Computed values

According to GGA-PBEsol, Cu2CdGeSe2S2 (P-42m, #111) (m/n superlattice, m = 2, n = 2) (remark: doubtful: the gap is so narrow that the bands may be crossed or inverted) has a computed E_gap of 0.06 eV.

At the HSE12s level, Ti2SeS (P-6m2, #187) (m/n superlattice, m = 1, n = 1) shows a computed E_gap of 0.00 eV.

At the DSH level, Ga2VPO8 (P-4, #81) (m/n superlattice, m = 1, n = 1) shows a computed E_gap of 8.20 eV.

According to GGA-PBEsol, Hf2V4AsP (Amm2, #38) (m/n superlattice, m = 1, n = 1) has a computed E_gap of 0.00 eV.

At the r²SCAN level, In2Ga2PN2Sb (P-4, #81) (m/n superlattice, m = 2, n = 2) (remark: doubtful: the gap is so narrow that the bands may be crossed or inverted) shows a computed E_gap of 0.06 eV.

At the SCAN0 level, Na2SrSeS (P-3m1, #164) (m/n superlattice, m = 2, n = 2) shows a computed E_gap of 4.40 eV.

At the r²SCAN+SOC level, NbMo5 (C2/m, #12) shows a computed E_gap of 0.00 eV.

According to DFT-LDA, Fe3Cd (Pm-3n, #223) has a computed E_gap of 0.00 eV.

Experimentally, ScV0.5P0.5O4 (alloy, I41/amd) has a band gap of 3.46 eV (295 K, diffuse reflectance). According to GGA-PBEsol, Sc2VPO8 (I-4m2, #119) (m/n superlattice, m = 1, n = 1) has a computed E_gap of 2.83 eV.

At the PBEsol+U level, ErVS4 (I41/amd, #141) shows a computed E_gap of 0.51 eV.

According to HSE, Ta2Cr3Co (R-3m, #166) has a computed E_gap of 0.00 eV.

According to PBEsol+DMFT, Co2PtGa3 (P4/mmm) has a computed E_gap of 0.00 eV.

According to HSE, LaAuInGa2 (Imm2, #44) has a computed E_gap of 0.00 eV.

At the HSE06@PBE level, a sheet of CdBr2 (two layers, turned 180°, Br over Br) shows a computed E_gap of 4.24 eV.

At the optPBE-vdW level, Ti2FeRh (Fm-3m, #225) shows a computed E_gap of 0.00 eV.

Experiment gives ZnSe0.5Te0.5 (alloy, F-43m) a band gap of 2.12 eV. At the GW (G0W0 from HSE06) level, Zn2TeSe (I-42d, #122) shows a computed E_gap of 2.61 eV.

At the r²SCAN level, Si2SnGe (P-4m2, #115) (m/n superlattice, m = 1, n = 1) shows a computed E_gap of 0.41 eV.

According to HSE, Cs2Zn2AsP (P-6m2) (1 + 1 superlattice) has a computed E_gap of 1.00 eV.

At the HSE level, CaNiPdGeSi (Pma2, #28) (m/n superlattice, m = 2, n = 2) shows a computed E_gap of 0.00 eV.

At the EV93 level, InAl2GaAsPSb2 (P1) (1 + 1 superlattice) shows a computed E_gap of 1.28 eV.

At the HSE level, HgCdSe2 (I-42d) shows a computed E_gap of 0.65 eV.

According to evGW@r²SCAN, MgSnSb2 (I-42d) has a computed E_gap of 1.20 eV.

According to HSE, TaV5 (P-3m1, #164) has a computed E_gap of 0.00 eV.

According to MS-PBEl, CeZrS4 (P4/nmm, #129) (m/n superlattice, m = 2, n = 2) (remark: doubtful: the gap is so narrow that the bands may be crossed or inverted) has a computed E_gap of 0.10 eV.